Simulation summary

B3LYP-D3(BJ) energies with OrbMol vibrations in transition-state theory predicts that (CH3)3SiOCH3 at a process temperature of 140 °C has a log10 of the selectivity for oxide of 3.71.
PBE predicts that Li3SrAlS4 [I222] has a density of 2.40 g/cm³, an energy above competing phases of 76 meV/atom and a cohesive energy of 3.89 eV/atom.
r2SCAN gives NaVN2 [Pna21] a density of 3.13 g/cm³, an energy above competing phases of -63 meV/atom and a cohesive energy of 4.75 eV/atom.
PBE gives the (105) surface of Ir2SiB2 [I4/mmm] a surface energy of 1.30 J/m2.
r²SCAN+rVV10 predicts that Pb2TeSe [R-3m] has a volume of 31.4 Å³/atom.
r²SCAN+rVV10 gives Pb3Sn [Pm-3m] a density of 10.34 g/cm³, an energy above competing phases of 55 meV/atom, a cohesive energy of 3.14 eV/atom and a states at Fermi level of 0.48 per eV per atom.
r²SCAN+rVV10 predicts that the (101) surface of marcasite FeTe2 [Pnnm] (no spin) has an ionization energy of 4.70 eV.
a hybrid's calculation of manganese's light (HSE06 ΔSCF on r²SCAN+U's structure, scaled to measurement) gives barium indium niobate [Fm-3m] an energy of Mn⁴⁺'s ²E line of 1.81 eV.
LDA predicts that CoSn17Se35F [Cm] has a formation energy of -0.37 eV/atom.
PBE predicts that the (111) surface of Sr2Ir2Al [C2/c] has a work function of 2.47 eV.
r2SCAN predicts that cadmium hafnate [R-3] (remark: without LO-TO splitting) has a highest zone-center phonon frequency of 654 cm-1.
r2SCAN gives the (112) surface of ZrPt5Al2 [P4/mmm] a surface energy of 1.45 J/m2.
HSE06 gives Pr2Sm2O4Se3 [Amm2] a formation energy of -2.90 eV/atom.
r²SCAN+rVV10 predicts that Hf2Ag [I4/mmm] has a density of 12.74 g/cm³, an energy above competing phases of -30 meV/atom, a cohesive energy of 5.62 eV/atom and a states at Fermi level of 0.37 per eV per atom.
PBEsol gives Hf2NbMo2C4 [C2/m] a density of 10.43 g/cm³ and a states at Fermi level of 0.39 per eV per atom.
r2SCAN predicts that Li2BaO2 [Pnma] has a volume of 12.5 Å³/atom.
HSE06 predicts that CsNaCO3 [C2221] has a calculated band gap of 5.38 eV.
r²SCAN+rVV10 gives Mg7O6(OH)2 [P-3m1] a hole self-trapping energy of 0.57 eV and a depth of the self-trapped hole's level of 1.51 eV.
r2SCAN predicts that CsLi3O2 [P63/mmc] has a density of 3.52 g/cm³ and a cohesive energy of 3.35 eV/atom.
HSE06 gives Y2MgSe4 spinel a calculated band gap of 2.17 eV.
learned potential, on a structure that it relaxed and DFT didn't predicts that the (001) surface of V3Zn2Al7 [P4/mmm] has an adsorption energy of H by a learned potential, which relaxed the structure of -0.34 eV.
PBE gives AlZrTe [Cmcm] a volume of 26.7 Å³/atom.
Our DFT code (PBE-D4) gives TON-SiO2 (8 –CF2– linkers) a stiffness under even strain of 43.8 GPa, a static permittivity of 3.96 and a binding of H2O of 29.8 kJ/mol.
VASP (RPBE) gives Pd supported on Re-covered Ru(0001) at 190°C under an external strain of −0.2% a lowest exchange energy with the second layer of 1.60 eV, a CO adsorption energy of -0.801 eV, a M-CO stretch of atop CO of 387 cm⁻¹ and a C-O stretch of atop CO of 2055 cm⁻¹.